First-principles data

At the r²SCAN level, ordered Ba$_{0.5}$Sr$_{0.5}$ZrO$_{3}$ (Pmm2) (-1% strain applied along the [010] axis) shows an average electron effective mass of 0.70 m_e. At the GGA-PBE level, N$_{4}$Sn$_{3}$ (P31c) shows a calculated minimum direct band gap of 0.394 eV. Measurements on N4Sn3 (γ, spinel, Fd-3m) find a band gap of 1.55 eV. According to rev-vdW-DF2, Si3C2Ge (P3m1) (at 1 GPa) has a cell volume per atom of 13.8 Å³/atom. At the MACE-MPA-0 (machine-learned potential) level, BaHfIn$_{2}$O$_{6}$ (P4/mmm) shows a lowest optical-branch frequency at the BZ center (negative for an imaginary mode) of -248.3 cm-1. According to GGA-PBEsol, Hg4SSe3 (P3m1) has an elastic modulus C$_{44}$ of 11.86 GPa, a ν$_{H}$ of 0.378, a polycrystalline longitudinal sound velocity of 3.008 km s⁻¹, a transverse sound velocity v$_{t}$ of the polycrystalline aggregate of 1.331 km s⁻¹ and a Debye temperature from elastic constants of 147.0 K. At the SevenNet-l3i5 (machine-learned potential) level, In2GaAs3 (Imm2) (+2% biaxial strain in the (001) plane, other dimensions held) (remark: without LO-TO splitting) shows a highest-frequency Γ mode without LO–TO splitting of 213 cm-1. At the GGA-PBEsol level, CCrHfSi (R3m) shows a DOS within ~0.2 eV of E$_{F}$ of 0.603 states/eV per atom and an average Fermi velocity of 2.346 10⁵ m/s. According to GGA-PBE, Ba$_{2}$O$_{6}$ScTa (Pmm2) (remark: doubtful) has an average electron effective mass of 0.62 m_e. At the HSE06@PBE level, a two-dimensional crystal of CdH$_{2}$O$_{2}$ shows an E$_{vac}$ − E$_{VBM}$ of 5.88 eV. According to PET-OMat-S (machine-learned potential), C$_{4}$HfMoTi$_{2}$ (P2/m) (remark: without LO-TO splitting) has a highest-frequency Γ mode without LO–TO splitting of 727 cm-1. According to LDA, C$_{3}$NbTaTi (P-3m1) (under an applied pressure of 2 GPa) has a DOS within ~0.4 eV of E$_{F}$ of 0.312 states/eV per atom. According to EAM (force field), FePd$_{2}$Pt (Pmmm) has a Voigt–Reuss–Hill shear modulus of 64.44 GPa, a VRH-averaged elastic modulus E of 176.6 GPa, a ν$_{H}$ of 0.370, a polycrystalline longitudinal sound velocity of 4.744 km s⁻¹, a transverse sound velocity v$_{t}$ of the polycrystalline aggregate of 2.152 km s⁻¹ and a Debye temperature from elastic constants of 300.9 K. According to PET-OMAD-S (machine-learned potential), Mo4S5Se3 (Cm) (remark: doubtful: it includes the strain energy of another functional's geometry) has an E$_{f}$ of -0.87 eV per atom. According to GGA-PBEsol, AlNbRuTi (F-43m) (under an applied pressure of 7.5 GPa) has a cell volume per atom of 14.9 Å³/atom. At the PBE+D3(BJ) level, ordered WSe$_{0.25}$S$_{1.75}$ (Cm) shows a cell volume per atom of 17.7 Å³/atom. At the HSE06@PBE level, O$_{2}$SnZn (Pm) shows a calculated band-gap energy of 1.48 eV. According to GGA-PBEsol, a two-dimensional crystal of MoNbS$_{4}$ has a work function Φ of 6.06 eV. At the vdW-DF level, MgO$_{3}$Ti (P4mm) shows a cell volume per atom of 13.2 Å³/atom. In the lab, MgO3Ti (R-3) shows a volume of 10.25 Å³/atom (diffraction). According to SCAN, ordered Cd$_{0.5}$Zn$_{0.5}$Ga$_{2}$O$_{4}$ (F-43m) has a calculated band-gap energy of 2.58 eV. According to PET-MAD-S 1.6 (machine-learned potential), ordered PbS$_{0.5}$Se$_{0.5}$ (C2/m) (biaxially strained by +3% in the (001) plane, cell otherwise fixed) has an E$_{strained}$ − E$_{unstrained}$ of 18.41 meV/atom and a ⟨σ$_{∥}$⟩ (tension positive) of 3.238 GPa. At the AM05 level, Ag2PdSiO4 (I-4m2) shows a calculated band-gap energy of 0.00 eV. According to HSE, a two-dimensional crystal of Ga$_{2}$SeTe$_{2}$ (remark: doubtful: this k-mesh is coarse for a metal) has a work function Φ of 5.54 eV. At the GGA-PBEsol level, trigonal Te (+2.25% strain applied along the [1-100] axis) shows an average Poisson strain of -0.573 %. At the GGA-PBEsol level, Ni$_{3}$Te$_{3}$Tl (P6$_{3}$/m) shows an E$_{f}$ of -0.18 eV per atom.